DFT results

[DFT (LDA)] rhombohedral Sb₂Se₃: V/N = 25.5 A^3/atom [measured: Sb2Se3 (Pnma): volume = 27.09 Å³/atom (diffraction)]
[PET-MAD-S 1.6 (machine-learned potential)] ordered PbS₀.₅Se₀.₅ (R3̄m), +1% equibiaxial strain in (0001): V/N = 28.4 A^3/atom
[GFN1-xTB (tight binding)] In₄GaAl₂P₇ (R3m): V/N = 24.2 A^3/atom
[PET-OMat-S (machine-learned potential)] W3MoO12 (I4mm), +1% uniaxial strain along [110]: V/N = 14.4 A^3/atom
[SevenNet-l3i5 (machine-learned potential)] HfO₂ (Pca2₁): V/N = 11.3 A^3/atom [measured: HfO2 (P21/c): volume = 11.53 Å³/atom (diffraction)]
[DFT-PBE] IrPtSi2 (P21/m), -3.6% biaxial strain in the (001) plane: V/N = 14.3 A^3/atom
[SCAN] Th₂BiN₂ (I4/mmm), pressurized to 2 GPa: V/N = 22.5 A^3/atom [measured: Th2BiN2 (I4/mmm) at ambient pressure: volume = 22.62 Å³/atom (diffraction)]
[DFT (r2SCAN)] PbHgTe₂ (R3̄m): V/N = 31.4 A^3/atom
[DFT-PBE] BaSr2Zr3O9 (Cmmm): V/N = 14.7 A^3/atom
[DFT-PBEsol] Ru₃Al (Immm): V/N = 13.3 A^3/atom
[DFT (r2SCAN)] orthorhombic perovskite CaTiO₃: V/N = 11.2 A^3/atom [measured: volume = 11.18 Å³/atom (298 K, diffraction)]
[PET-OMAD-S (machine-learned potential)] ordered Ga₀.₈₇₅Al₀.₁₂₅P₀.₃₇₅As₀.₆₂₅ (Cm): V/N = 21.7 A^3/atom
[DFT (r2SCAN)] IrCuAl (F4̄3m): V/N = 15.0 A^3/atom
[DFT-PBEsol] Sc2InN3 (Immm): V/N = 11.7 A^3/atom
[DFT-PBEsol] ordered AlP₀.₂₅Sb₀.₅As₀.₂₅ (Pmm2), pressurized to 2 GPa: V/N = 24.5 A^3/atom
[MACE-MPA-0 (machine-learned potential)] Tl₄PbI₆ (Pbam): V/N = 42.9 A^3/atom [measured: volume = 39.36 Å³/atom (diffraction)]